First-principles data

| Crystal | Space group | System | Theory | Mean atomic volume [Å³ per atom] | expt. |
|---|---|---|---|---|---|
| cubic SrTiO₃ | Pm3̄m | [111] axis strained uniaxially by +1.5% | SevenNet-l3i5 (machine-learned potential) | 12.4 | unstrained SrTiO3 (Pm-3m): volume = 11.91 Å³/atom (diffraction) |
| VTaC₂ (vanadium tantalum carbide) | I4₁/amd | [100] axis strained uniaxially by +1% | DFT (PBEsol) | 10.1 | - |
| aphthitalite (K₃NaS₂O₈) | - | +1.2% isotropic strain within the (101̄0) plane | PET-OMAD-S (machine-learned potential) | 14.8 | unstrained K3NaS2O8 (P-3m1): volume = 14.59 Å³/atom (diffraction) |
| Sc2O3 | R-3c | - | DFT (PBE) | 12.0 | Sc2O3 (Ia-3): volume = 11.89 Å³/atom (296 K, diffraction) |
| ScGa2BN4 | Pm | - | DFT (PBE) | 10.7 | - |
| Li₆ZnO₄ (lithium zinc oxide) | P4₂/nmc | +1.5% isotropic strain within the (001) plane | RPBE | 10.0 | - |
| In₃Cu₅O₄ (indium copper oxide) | C2 | +2% isotropic strain within the (001) plane | DFT (r2SCAN) | 16.7 | - |
| Pd₃Nb₂Se₈ (palladium niobium selenide) | Pbam | - | PET-MAD-S 1.6 (machine-learned potential) | 23.7 | - |
| CaCu5 | P6/mmm | - | DFT (r2SCAN) | 14.7 | - |
| GeBi₂Sb₂S₇ | P3m1 | - | rev-vdW-DF2 | 24.3 | - |
| ordered SnSe₀.₅Te₀.₅ | P6̄m2 | - | DFT (PBEsol) | 29.0 | - |
| Hf₂GeSiO₈ | Pm | - | DFT (PBEsol) | 10.5 | - |
| Ca₂AlTaO₆ (calcium aluminum tantalum oxide) | P4/mmm | - | SevenNet-l3i5 (machine-learned potential) | 11.9 | - |
| ordered Hf₀.₇₅Ti₀.₂₅O₂ | I4̄2m | - | PET-OMAD-S (machine-learned potential) | 10.7 | - |
| ScAlN2 | P3m1 | - | DFT (PBEsol) | 12.2 | - |
| Au5Sn | R32 | -1.5% biaxial strain in the (0001) plane | PET-OMat-S (machine-learned potential) | 18.8 | unstrained Au5Sn (R32): volume = 17.88 Å³/atom (diffraction) |